First-principles data

PtTe (R3̄m, rhombohedral); r2SCAN+D4; crystallographic density D_x 11.63 g/cc; decomposition energy (negative if stable) -6 meV/atom; DOS at E_F 0.44 per eV per atom
Ba₇Cu₄La₁₆O₄₀Pt₄Sn (P1, triclinic); r2SCAN+U; cell volume per atom 15.6 Å^3/atom
K2AuHg (P21/m); r2SCAN meta-GGA; cell volume per atom 35.1 Å^3/atom
M'-YTaO4 (P2/c); HSE06 hybrid DFT; cell volume per atom 12.3 Å^3/atom [measured: volume = 12.25 Å³/atom (diffraction)]
Co3Os4 (R-3m), (10-14) surface; r2SCAN meta-GGA; surface formation energy 2.47 J m⁻²
HfSnO3 (Pbam); r2SCAN meta-GGA; crystallographic density D_x 8.14 g/cc; decomposition energy (negative if stable) 164 meV/atom; cohesive energy of the solid 6.31 eV atom⁻¹
B2 nickel monosilicide (Pm3̄m, cubic); r2SCAN meta-GGA; signed spin polarisation of the current (majority +, minority −) 0.00 %; min. plasma freq. over all directions 5.91 eV; largest plasma energy ħω_p along any direction 5.91 eV; ρ_0λ 12.4 10⁻¹⁶ Ω m²; ρ_0λ along the optimal transport axis 12.4 10⁻¹⁶ Ω m²; ρλ along the worst axis 12.4 10⁻¹⁶ Ω m²
Al₃₁Bi₁₆P₁₆W (C2, monoclinic); r2SCAN+rVV10; E_f -0.23 eV atom⁻¹
BrScSe₂ (P2₁/m, monoclinic); vdW-DF-cx; crystallographic density D_x 4.81 g/cc
BeMgTe₂ (I4̄2d, tetragonal), Nb substitutional on Mg; the study of a defect in HSE06 (with r2SCAN+rVV10's lattice and size correction); HSE06 donor ionization energy 1.37 eV; E_A − E_VBM of the defect (HSE06) 2.48 eV; deepest defect transition level measured from the nearer of the VBM and CBM (HSE06) 1.37 eV
HgMg₄S₅ (R3m, rhombohedral); r2SCAN+rVV10; computed direct band gap 1.71 eV
Pd7Ga3 (C2/m); r2SCAN meta-GGA; bulk elastic modulus 167 GPa
Ca₂O₁₀Si₂TiZr (P1̄, triclinic); HSE06 hybrid DFT; computed band gap 5.05 eV
AuCo₈Ge₈Te₇ (P1, triclinic); r2SCAN meta-GGA (remark: the magnetic order is undecided); maximum on-site magnetic moment 0.65 μB; μ_0M_s 0.03 T; abs((N_↑ − N_↓)/(N_↑ + N_↓)) at E_F 89 %; lowest energy among non-FM spin configurations, referenced to FM 0.0 meV per magnetic atom
HgMg₁₂O₃₆Zn₂₃ (Cm, monoclinic); r2SCANh; computed band gap 2.63 eV
Ca2GeS4 (Pnma); HSE06 hybrid DFT; computed band gap 3.72 eV
AlGeTe (R-3m); HSE06 hybrid DFT; E_f -0.37 eV atom⁻¹
Al₇Gd₈O₂₄Si (P1̄, triclinic); r2SCAN meta-GGA; bulk elastic modulus 202 GPa
LiCuHfSe3 (Pnma), (100) surface; r2SCAN meta-GGA; ionization energy 4.44 eV
BaTl₈ (I4/mmm, tetragonal), (310) surface; r2SCAN+rVV10; E_vac − E_F 3.52 eV
Co₁₆PSi₁₅ (Fm3̄m, cubic); r2SCAN meta-GGA; cell volume per atom 10.6 Å^3/atom
Au₄Cu₃In (I4/mmm, tetragonal), (101) surface; r2SCAN meta-GGA; E_vac − E_F 4.55 eV
CsTbCdTe3 (Cmcm), (010) surface; band alignment (HSE06, as a correction to r2SCAN+rVV10); height of the HSE06 conduction band edge above the water reduction level at pH 7 3.13 eV; VBM offset below the O₂/H₂O redox level at pH 7 (HSE06) -2.18 eV; minimum HSE06 band-edge margin of the lowest-energy surface for straddling the water redox potentials at neutral pH -2.18 eV
MgSe₂Zn (P4̄m2, tetragonal), Li substitutional on Mg; r2SCAN+rVV10, against HSE06's band edges; trap depth of the deepest defect level, relative to the nearest band edge 0.61 eV; acceptor transition level relative to the valence band maximum 0.61 eV
B₅O₁₂Yb₃ (Pmna, orthorhombic); r2SCAN meta-GGA (remark: the magnetic order is undecided); maximum on-site magnetic moment 0.93 μB; μ_0M_s 0.19 T; lowest energy among non-FM spin configurations, referenced to FM 0.0 meV per magnetic atom
C15 CaNi₂ (Fd3̄m, cubic), (311) surface; r2SCAN meta-GGA; surface formation energy 1.24 J m⁻²
Br₃La₃P (I4₁32, cubic), (100) surface; r2SCAN meta-GGA; E_vac − E_F 2.40 eV
AsCa₃P (P2₁/c, monoclinic); r2SCAN+rVV10; net magnetic moment μ 0.00 μB/atom
pyrochlore Ce₂Nd₂O₇; r2SCAN meta-GGA; E_f -3.62 eV atom⁻¹
Cd₂₄Hg₇PtTe₃₂ (Cmm2, orthorhombic); r2SCAN+rVV10; E_f -0.40 eV atom⁻¹
B₄Co₅Y₂ (Fmmm, orthorhombic), (133) surface, slab: large; r2SCAN meta-GGA; ΔE_O* (r2SCAN) -2.57 eV
Mg3SeS2 (Cmc21); HSE06 hybrid DFT; computed direct band gap 4.15 eV; computed energy gap including spin-orbit interaction 4.10 eV; crystallographic density D_x 2.51 g/cc; decomposition energy (negative if stable) 11 meV/atom